Computed values

1. WZ aluminium arsenide, +1.5% biaxial strain parallel to (0001): PBE+D2 volume per atom 23.0 Å^3/atom; vs observed: unstrained AlAs (F-43m): volume = 22.67 Å³/atom (diffraction)
2. ScAl2N3 [P3m1], +2% biaxial strain parallel to (0001): DFT-PBE volume per atom 12.3 Å^3/atom